When a (110)-oriented slab of In₂Sc₃Mg (about 8 Å thick, with aluminum in place of the outermost indium) is calculated with vdW-DF3-opt2, the work function is 4.01 eV.

We ran TM on a zirconium substitutional on titanium in titanium(IV) oxide-II (Pbcn) (1 of 16 replaced) and found that its computed widest gap near the Fermi level is 2.853 eV and its computed gap between filled and empty levels is 2.853 eV. When TiO2 (Pbcn) is measured, the band gap is 3.18 eV (powder, nanostructure, valence-loss EELS and UV-VIS diffuse reflectance).

When the (010) surface of Cd₄MgSe₂Te₃ (Cm) (film 8.9 angstroms in thickness) is calculated with HSE06, the mean distance to the nearest neighbour is 2.652 Å, the distance between the film's outermost nuclei is 7.419 Å and the shortest distance between two atoms is 2.511 Å.

We ran r2SCAN on neutral oxygen in an interstitial position in AgTiF₆ (P1̄) (32-atom host supercell) and found that its net spin moment of the cell is 4 μB and its largest spin moment on one atom is 0.646 μB.

When a molybdenum substitutional on tungsten in CuRuW₂Nb₄ (R3̄m) (1 of 8 replaced) is calculated with PBEsol, the substitution energy is -0.23 eV.

When Ag₂Y₃Si₄ (C2/m) is calculated with HSE12s+SOC, the density of states within about 0.2 eV of the Fermi level is 0.273 states/eV per atom.

We ran PET-MAD-S 1.6 (machine-learned potential) on W₉NbTa₂ (Immm) and found that its bulk modulus is 208 GPa.

When a neutral Al interstitial in TaNi2Al3 (P4/mmm) (24-atom cell) is calculated with r2SCAN+rVV10 (remark: doubtful: a label or description may not fit the structure that was computed), the density of states within about 0.4 eV of the Fermi level is 0.296 states/eV per atom.

When Zn substituting for Ga (9-fold site) in YPd6Ga4 (P-6m2) (1 in 12) is calculated with vdW-DF3-opt1 (remark: doubtful: it includes the strain energy of another functional's geometry), the substitution energy is 0.61 eV.

When a neutral Ge vacancy (site 4 of 5) in Ge5Se2Te3 (Cm) (30-atom cell, from the pure elements) is calculated with HSE06 (remark: doubtful: it includes the strain energy of another functional's geometry), the defect formation energy is 0.72 eV.

We ran PBEsol on neutral hydrogen in an interstitial position in Ga₇Fe₅Sc (Imm2) (26-atom supercell, elemental reference states) (remark: doubtful: it relaxed to a cell whose proportions differ from the given one's by over 8%) and found that its defect formation energy is 0.17 eV.

We ran r2SCAN on PdCoB₂ (P2₁/c) (remark: doubtful: it includes the strain energy of another functional's geometry) and found that its energy of formation is -0.03 eV per atom.

We ran PBEsol on the (100) surface of MnLaSi (P4/nmm) (film 4.0 angstroms in thickness) and found that its work function is 2.95 eV. When MnLaSi (P4/nmm) is measured, the work function is 3.2 eV.

We ran r2SCAN on NiRh₃Ru₄ (P6̄m2) and found that its density of states within about 0.4 eV of the Fermi level is 1.135 states/eV per atom.

When Zn₂PdCu₃Ca (Fmm2) is calculated with PBEsol, the density of states within about 0.4 eV of the Fermi level is 0.343 states/eV per atom and the energy of mixing from CaCu4Zn2 and CaPd4Zn2 in the I4/mmm structure is -29.41 meV/atom.

We ran PBEsol on a bismuth substitutional on arsenic (site 1 of 3) in B₆PAs₃Sb₂ (P3m1) (1 of 12 replaced) and found that its substitution energy is 2.11 eV.